SiBr$_4$ in I$\bar{4}$2m, P = 2 GPa by rVV10 -> volume 28.6 Å³ per atom [measured: SiBr4 (P21/c) at ambient pressure: volume 33.91 Å³/atom (147 K, diffraction)]
CsLi$_2$Cl$_2$I in P2$_1$/m by DFT (PBEsol) -> mean electronic relative permittivity 2.771, long-wavelength refractive index (mean over directions) 1.665
Al$_2$B$_3$N$_5$ in R3m by SCAN0 -> theoretical smallest direct gap 6.335 eV
LuAl in Pm$\bar{3}$m by r2SCAN meta-GGA -> density of states within about 0.4 eV of the Fermi level 0.405 states/eV per atom, highest zone-centre vibration of the computed cell 268.9 cm⁻¹